With GGA-PBEsol, we obtain for a vanadium substitutional on titanium in rock-salt titanium(III) nitride [Fm-3m] (1 out of 16) a density of states N(E) averaged over approximately EF ± 0.4 eV of 0.424 states/eV per atom.
Calculations on cubic gallium monoarsenide (110) (film thickness 10.0 Å) with MACE-MPA-0+D3(BJ) (machine-learned potential) yield a specific surface energy of 0.83 J/m^2. In experiments on it, the surface energy is 0.73 J/m² (single crystal, (110) face, indentation bend fracture).
With r²SCAN, we obtain for the (10-10) surface of CoNi2Si6 [P-3m1] (9.9 Å film) a vacuum work function of 4.90 eV.
Calculations on the (010) surface of YNbO4 [Imm2] (13.2 Å film) with GGA-PBE yield a calculated direct band gap of 3.776 eV. Experimentally, bulk YNbO4 (C2/c) has an optical gap of 4.1 eV (absorbance spectrum).
With PET-MAD-S 1.6 (machine-learned potential), we obtain for titanium monosilicide (010) [Cmmm] (film thickness 6.1 Å) a specific surface energy of 1.29 J/m^2.
Calculations on Ge8 Pb2 Si3 Sn1 [Cm] with GGA-PBE yield a mass per unit volume of 5.437 g/cm³, a mean distance to the closest neighbouring atom of 2.509 Å, a unit-cell parameter a of 13.92 Å, a lattice parameter b of 4.153 Å, a lattice parameter c of 12.74 Å and a conventional unit-cell parameter β of 96.20 degrees.
With GGA-PBEsol, we obtain for a lead substitutional on indium (Pb_In) in ordered Sc0.6In0.4N [C2/m] (1 out of 6) a unit-cell parameter a of 10.67 Å, a lattice parameter b of 3.227 Å, a lattice parameter c of 7.897 Å, a mean dopant-site bond length (CN = 6) of 2.386 Å and a relative change in volume per atom of 1.776 %.
With GGA-PBEsol, we obtain for Pt substituting for Cr in NaCrSe2 [R-3m] (25% Pt) (remark: doubtful: the moment doesn't fit the electron count, so bands are partly filled on this k-mesh) a cell spin magnetic moment of 8.474 Bohr magnetons and a largest atomic spin magnetic moment of 2.744 Bohr magnetons.
With r²SCAN, we obtain for PbSbS2Br [C2/m] a volume per atom of 29.1 A^3/atom.
With WC, we obtain for MoSi3C4 [P3m1] a density of states N(E) averaged over approximately EF ± 0.2 eV of 0.173 states/eV per atom.
Calculations on Cl3 H1 Rb4 (110) [P4/mmm] (film thickness 9.7 Å) with GGA-PBEsol yield an EA of 0.94 eV.
With optB88-vdW, we obtain for a sheet of Hf2SSe3 [C2/m] (1 layer) (remark: doubtful: it includes the strain energy of another functional's geometry) a heat of formation of -1.46 eV per atom.
Calculations on a selenium substitutional on sulfur (Se_S) (site 5 of 6) in Mg1 S3 Zn2 [P3m1] (1 out of 24) with MACE-MPA-0 (machine-learned potential) yield an energy of substitution of 0.52 eV.
Calculations on neutral antisite chlorine on the iodine sublattice (Cl_I) in cesium dichloroiodate [R-3m] (32-atom supercell, referenced to the pure elements) with LDA yield a defect formation enthalpy ΔHf of 0.53 eV.
Calculations on a neutral osmium-site vacancy (V_Os) in Os1 P1 Ti1 [P31m] (supercell size: 27 atoms) with WC yield a density of states N(E) averaged over approximately EF ± 0.4 eV of 0.617 states/eV per atom.
With GGA-PBEsol, we obtain for ordered Hf0.5Zr0.5 (11-20) [P-6m2] (film thickness 6.3 Å) a mean distance to the closest neighbouring atom of 2.979 Å, a film thickness (nucleus to nucleus) of 4.470 Å and a shortest interatomic distance of 2.979 Å.
With GGA-PBE, we obtain for ScInN2 [C2] a unit-cell parameter a of 5.670 Å, a lattice parameter b of 9.761 Å, a lattice parameter c of 5.671 Å, a mass per unit volume of 6.329 g/cm³, a mean distance to the closest neighbouring atom of 2.267 Å and a conventional unit-cell parameter β of 109.6 degrees.
Calculations on the (100) surface of HInO2 [Pmn21] (8.3 Å film) with r²SCAN yield an EA of 4.41 eV.
With GGA-PBE, we obtain for an antimony substitutional on tin (Sb_Sn) (site 3 of 4) in ordered Sn0.5Ge0.25Si0.25 [P3m1] (1 out of 16) a density of states N(E) averaged over approximately EF ± 0.4 eV of 0.158 states/eV per atom.
With GGA-PBE, we obtain for Bi1 Rb3 (0001) [P6_3/mmc] (film thickness 17.4 Å) a specific surface energy of 0.15 J/m^2.
Calculations on L12 TiPd3 with GGA-PBEsol yield a volume per atom of 14.4 A^3/atom. Measurements on it find a volume of 13.94 Å³/atom (diffraction).
With GGA-PBE, we obtain for sodium metatantalate (100) [Cmcm] (film thickness 3.6 Å) an EA of 3.65 eV.
With GGA-PBE, we obtain for the (110) surface of chalcopyrite CuInS2 [I-42d] (3.9 Å film) a mean distance to the closest neighbouring atom of 2.322 Å, a film thickness (nucleus to nucleus) of 2.528 Å and a shortest interatomic distance of 2.221 Å.
With GGA-PBEsol, we obtain for a neutral Ti vacancy in tetragonal SrTiO3 [I4/mcm] (40-atom cell) (remark: doubtful: the moment doesn't fit the electron count, so bands are partly filled on this k-mesh) a calculated largest eigenvalue gap in the neighborhood of the Fermi level of 1.751 eV and a calculated energy gap between occupied and unoccupied states of 0.000 eV. Measurements on undoped SrTiO3 (I4/mcm) find a band gap of 3.2 eV (single crystal, 4.2 K, spectroscopic ellipsometry).